crystal & space group & system & experiment & functional & remark & result \\
\hline
Ir3Fe3Ni & Cmcm & - & - & DFT (PBEsol) & - & density of states within about 0.4 eV of the Fermi level 1.141 states/eV per atom; largest spin moment on one atom 2.276 μB \\
CsRbK2Ca4Bi4 & I4mm & - & - & SevenNet-l3i5 (machine-learned potential) & - & lowest optical phonon at the zone centre (negative if imaginary) 28.67 cm⁻¹ \\
PtRhCr$_{2}$ & No. 65 & - & - & TPSS & not the ground state; doubtful & density of states within about 0.2 eV of the Fermi level 1.170 states/eV per atom; mean Fermi velocity 3.003 10⁵ m/s \\
1T-MoS2 & P-3m1 & at 2 GPa & MoS2 (R3m) at ambient pressure: volume 17.61 Å³/atom (diffraction) & HSE06+D3(BJ) & - & volume 15.8 Å³ per atom \\
BiSb$_{3}$S$_{3}$ & No. 166 & biaxially strained by +2% in the (0001) plane & - & r2SCAN+D3(BJ) & - & lattice constant a 4.143 Å; lattice constant c 76.88 Å; density 5.844 g/cm³; mean distance to the nearest neighbour 2.798 Å; shortest distance from S to its first shell of neighbours 2.732 Å; longest distance from S to its first shell of neighbours 3.006 Å \\
Sn$_{6}$Cu$_{3}$Ni$_{2}$Co & No. 156 & - & - & DFT (PBEsol) & - & formation energy -0.15 eV per atom \\
PdZr$_{6}$Se$_{2}$ & No. 189 & - & - & HSEsol & - & density of states within about 0.2 eV of the Fermi level 0.380 states/eV per atom \\
MgRh6Cu & C2/m & - & - & PET-OMat-S (machine-learned potential) & - & shear modulus (Hill average) 91.87 GPa; Young's modulus (Hill average) 238.2 GPa; Poisson's ratio (Hill average) 0.296; longitudinal speed of sound in a polycrystal 5.516 km/s; transverse speed of sound in a polycrystal 2.968 km/s; elastic Debye temperature 409.0 K \\
Ti & R-3m & - & - & r2SCAN-L & - & density of states within about 0.2 eV of the Fermi level 1.181 states/eV per atom; mean Fermi velocity 2.747 10⁵ m/s \\
Ta3O8 & Pmma & - & volume 13.02 Å³/atom (diffraction) & SevenNet-l3i5 (machine-learned potential) & - & volume 13.8 Å³ per atom \\
CaSnC2O6 & R-3 & - & - & SCAN & - & onset of strong absorption (10 per μm) 4.043 eV; reflectance at 589 nm 10.49 %; refractive index at 589 nm 1.958; extinction coefficient at 589 nm 0.000; refractive index at 193 nm 2.141; extinction coefficient at 193 nm 0.689 \\
Ge2HfSiO8 & Pmmm & - & - & DFT (PBEsol) & - & electron effective mass 0.32 electron masses \\
TiAu$_{3}$NaTe$_{4}$ & No. 215 & - & - & MS2 & - & theoretical band gap 0.79 eV \\
AlAsSiS & No. 156 & biaxially strained by -1% in the (0001) plane & - & optB88-vdW & - & electron effective mass 0.56 electron masses \\
Ni$_{4}$Co$_{3}$ & No. 139 & uniaxially strained by +0.8% along [001] & - & MEAM (force field) & - & energy relative to the unstrained cell 0.371 meV/atom; uniaxial stress, positive in tension 1.356 GPa \\
Ga$_{2}$Co$_{3}$Mn & No. 164 & at 6 GPa & - & PBEsol+SOC & - & density of states within about 0.4 eV of the Fermi level 0.643 states/eV per atom; largest spin moment on one atom 2.818 μB; largest orbital moment on one atom, in size 0.017 μB \\
MnSrTeO$_{6}$ & No. 149 & - & - & DD-RSH-CAM & - & theoretical band gap 5.08 eV \\
Y4Pd2ZnGa & R-3m & on the lattice of Y4Cu2ZnGa & - & DFT (PBEsol) & - & bulk modulus 90 GPa \\
GaInPSb & No. 160 & uniaxially strained by +1.5% along [11-20] & - & SevenNet-l3i5+D3(BJ) (machine-learned potential) & - & volume 27.2 Å³ per atom \\
SnInAuTe$_{4}$ & No. 82 & - & - & DFT (PBEsol) & - & formation energy -0.16 eV per atom \\
Al$_{3}$AgP$_{2}$Se$_{2}$ & No. 115 & using the AgAl$_{3}$As$_{2}$Se$_{2}$ cell parameters & - & hybrid DFT (HSE06) & - & electron effective mass 0.42 electron masses \\
Eu$_{4}$Sb$_{2}$O & No. 139 & - & a = 4.919, c = 17.124 Å & DFT (PBEsol) & - & lattice constant a 4.766 Å; lattice constant c 16.49 Å; density 7.692 g/cm³; mean distance to the nearest neighbour 2.724 Å; shortest distance from O to its first shell of neighbours 2.383 Å; longest distance from O to its first shell of neighbours 2.383 Å \\
Y3PtCd2 & P-3m1 & - & - & DFT (r2SCAN) & - & density of states within about 0.2 eV of the Fermi level 0.554 states/eV per atom \\
D03 AlFe$_{3}$ & - & biaxially strained by +2% in the (111) plane & unstrained AlFe3 (Fm-3m): saturation moment per atom 1.3 μB & WC & - & magnetic moment 1.52 μB per atom \\